omega-Nb, +1.5% uniaxial deformation along [1-100]
functional: WC
computed band gap: 0.00 eV
lab value: unstrained Nb (Im-3m): band gap = 0 eV (a metal, no gap)

Sc<sub>4</sub>N<sub>2</sub>O<sub>3</sub> (No. 12)
functional: DSH+SOC
computed band gap: 3.84 eV

Nb2MoAl (P42/mmc)
functional: HSEsol
computed band gap: 0.00 eV

ZnCu<sub>3</sub> (No. 123)
functional: HSE12
computed band gap: 0.00 eV

Zr<sub>2</sub>Lu<sub>2</sub>O<sub>7</sub> (No. 12)
functional: r²SCAN
computed band gap: 4.64 eV

K<sub>5</sub>PS (No. 123)
functional: DD-r2SCANH
computed band gap: 1.85 eV

Ni<sub>4</sub>Ti<sub>2</sub>ZrHfGe<sub>4</sub> (No. 6), applied [010]–[001] shear of +2.25%
functional: HSE
computed band gap: 0.71 eV

Al<sub>4</sub>InSb<sub>5</sub> (No. 82)
functional: evGW0@r2SCAN
computed band gap: 1.72 eV

ZrCs<sub>2</sub>Cl<sub>6</sub> (No. 164), +0.5% uniaxial deformation along [1-100]
functional: HSE
computed band gap: 5.04 eV
lab value: ZrCs2Cl6 (Fm-3m): optical gap = 4.77 eV (nanostructure, UV-visible absorption onset)

MgZn4Se4Te (Imm2), on the lattice of CdZn4Se4Te
functional: PBE0
computed band gap: 2.64 eV

Cd5S3Te2 (I-4m2), -2.25% uniaxial strain along [001]
functional: revPBE0
computed band gap: 2.16 eV
lab value: CdS0.6Te0.4 (alloy): optical gap = 1.54 eV (film, direct allowed transition, Tauc plot)

chalcopyrite CuBSe2 (I-42d)
functional: HSE
computed band gap: 2.40 eV

Sn<sub>2</sub>MoHfS<sub>8</sub> (No. 12), +1.5% (010) biaxial strain, out-of-plane dimension fixed
functional: HSE
computed band gap: 0.00 eV

foordite Nb<sub>2</sub>SnO<sub>6</sub>, -4.5% (001) biaxial strain, out-of-plane dimension fixed
functional: DD-PBE0
computed band gap: 2.26 eV
lab value: unstrained Nb2SnO6 (C2/c): band gap = 2.4 eV

K<sub>3</sub>Rb<sub>3</sub>OTe<sub>2</sub> (No. 42)
functional: HSE
computed band gap: 2.08 eV

Ga<sub>2</sub>InMn<sub>2</sub> (No. 65)
functional: HSE
remark: not the ground state; doubtful: it relaxed to a cell whose proportions differ from the given one's by over 8%
computed band gap: 0.00 eV

MnPbBr<sub>2</sub>I<sub>2</sub> (No. 12)
functional: HSE06+D3(BJ)
computed band gap: 3.20 eV

Sn<sub>2</sub>NbS<sub>2</sub>Se<sub>4</sub> (No. 156)
functional: rev-vdW-DF2
computed band gap: 0.00 eV

GaAl2BN4 (I-42m), at 6 GPa
functional: LC-ωPBE
computed band gap: 9.53 eV

GaScN<sub>2</sub> (No. 99)
functional: r²SCAN
computed band gap: 0.83 eV

MgPbP2O8 (C2/m)
functional: HSE
computed band gap: 2.76 eV

Ga<sub>6</sub>N<sub>2</sub>PAs<sub>3</sub> (No. 156)
functional: HSE
computed band gap: 0.00 eV

Al<sub>2</sub>Ga<sub>2</sub>P<sub>3</sub>Sb (No. 5), at 6 GPa
functional: HSE
computed band gap: 1.60 eV

CuPO<sub>2</sub> (No. 122)
functional: DFT-LDA
computed band gap: 0.00 eV

Pt<sub>2</sub>TiZrSi<sub>2</sub> (No. 115)
functional: sX-LDA
computed band gap: 1.17 eV

Sn<sub>5</sub>GeSi<sub>4</sub>C<sub>2</sub> (No. 8), (001)-plane biaxial strain: -1%
functional: HSEsol
computed band gap: 0.00 eV

Mg2NiPd3Al2 (I4mm)
functional: WC
computed band gap: 0.00 eV

HgAsP (No. 156)
functional: vdW-DF3-opt2
computed band gap: 0.00 eV

4H-Ag (P63/mmc), -1.2% uniaxial strain along [11-20]
functional: HISS
computed band gap: 0.00 eV
lab value: unstrained Ag (Fm-3m): band gap = 0 eV (a metal, no gap)

AlGa<sub>3</sub>P<sub>3</sub>Sb (No. 38)
functional: HSE
computed band gap: 1.06 eV

GaInNb<sub>4</sub> (No. 12)
functional: HSE
computed band gap: 0.00 eV

SnAl<sub>2</sub>Ru<sub>3</sub> (No. 164)
functional: HSE
computed band gap: 0.00 eV